Simulation summary

Within GW (G0W0 from PBE), 2H-AgGaO2 is found to have a calculated bandgap of 2.07 eV. In the lab, AgGaO2 (β, cristobalite type) shows a band gap of 2.18 eV.
CoPt2NiSi4 (Pm, #6) (-2% biaxial strain in the (010) plane) was studied in PBEsol, where its strain-induced change in total energy equals 6.866 meV per atom and its average in-plane normal stress (+ tensile, − compressive) equals -4.441 GPa.
LaBi (Fm-3m) was studied in PBE, where its near-Fermi-level density of states (DOS, window half-width ≈ 0.2 eV) equals 0.138 states/eV per atom, its G_VRH equals 26.27 GPa, its Young's modulus E in the Hill approximation equals 66.60 GPa, its stiffness matrix element C11 equals 116.5 GPa, its stiffness matrix element C12 equals 13.41 GPa and its stiffness matrix element C44 equals 16.13 GPa.
SbF3 (Fm-3m, #225) was studied in HSE06@PBE, where its calculated bandgap equals 5.21 eV. In experiments on SbF3 (Ama2), the optical gap is 4.3 eV (UV-vis-NIR absorption edge).
Within PBE, Cs2NiBi2 (Cmcm, #63) is found to have a cell length a of 8.018 Å, a lattice constant b of 14.99 Å and a unit-cell edge length c of 6.820 Å.
BiSmCuO4 (I4mm, #107) (+2.4% uniaxial strain along [100]) was studied in PET-OMat-S (machine-learned potential), where its average volume per atom equals 14.1 Å3/atom.
Within SevenNet-0+D3(BJ) (machine-learned potential), tetragonal SrZrO3 (I4/mcm, #140) is found to have an average volume per atom of 14.1 Å3/atom. Measurements on SrZrO3 (Pnma) find a volume of 13.79 Å³/atom (diffraction).
theta-CuGa2 (P4/mmm, #123) (-2.25% biaxial strain in the (001) plane) was studied in vdW-DF-cx, where its lowest zone-center optical phonon frequency (negative if imaginary) equals 67.85 cm-1.
Within PBEsol, La3LiAu2O6 (C2/m, #12) is found to have a calculated direct band gap of 2.853 eV.
Within PET-OMat-S+D3(BJ) (machine-learned potential), Fe2P-type BaCl2 is found to have a bulk modulus B0 of 36 GPa. In the lab, BaCl2 (Pnma) shows a bulk modulus of 47.2 GPa.
Hf3Zn (Pmm2, #25) was studied in PBEsol, where its average volume per atom equals 19.7 Å3/atom.
Within r2SCAN, ordered Hf0.5Zr0.5Si1.5Ge0.5 (Cm, #8) is found to have a near-Fermi-level density of states (DOS, window half-width ≈ 0.4 eV) of 0.282 states/eV per atom.
KLaSn2O6 (P4/mmm, #123) was studied in PBE, where its E_f equals -1.93 eV/atom.
Cu4In3GaO8 (P2/m) was studied in PBEsol, where its average volume per atom equals 13.0 Å3/atom.
A nanosheet of As2STe2 was studied in PBEsol (remark: doubtful), where its direction-averaged hole mass mh (harmonic mean) equals 0.387 m₀.
Within SCAN, Cd2AgAl (F-43m) is found to have an average volume per atom of 18.8 Å3/atom.
Within PET-OMAD-S (machine-learned potential), ordered Mg0.5Zn0.5Se (P4/mmm, #123) is found to have an E_f of -0.83 eV/atom.
Within PBEsol, La2RuAlO6 (P4/mmm, #123) is found to have a net magnetic moment μ of 0.04 μB per atom.
Within PBEsol, a nanosheet of ordered Hf0.5Zr0.5SSe (+1% biaxial strain in its plane) is found to have an ionization energy of 5.94 eV.
MgGeN2 (R-3m, #166) (-2% biaxial strain in the (0001) plane) was studied in PBEsol, where its lowest zone-center optical phonon frequency (negative if imaginary) equals 227.0 cm-1, its mean electronic dielectric constant ε∞ equals 6.090, its directionally averaged long-wavelength refractive index equals 2.468 and its optical anisotropy Δn (ne − no) equals -0.156.
infinite-layer CaFeO2 (P4/mmm, #123) was studied in SCAN, where its near-Fermi-level density of states (DOS, window half-width ≈ 0.2 eV) equals 0.279 states/eV per atom, its average Fermi velocity equals 3.803 10⁵ m/s, its spin polarization near the Fermi level equals -64.33 % and its largest single-site spin moment (m_max) equals 3.390 μB.
Pr5Mn19B2C4 (P6/mmm) was studied in PBE, where its cell length a equals 5.234 Å and its unit-cell edge length c equals 16.63 Å.
W2ZrS6 (P3m1, #156) was studied in PBE+D3(BJ), where its D_calc equals 6.512 g/cc, its ⟨dNN⟩ equals 2.457 Å, its cell length a equals 3.271 Å, its unit-cell edge length c equals 17.93 Å and its Zr-site bond length averaged over the 6 nearest neighbours equals 2.510 Å.
Within SevenNet-0 (machine-learned potential), Hf2ZrTi3H6 (Pm, #6) is found to have an average volume per atom of 11.4 Å3/atom.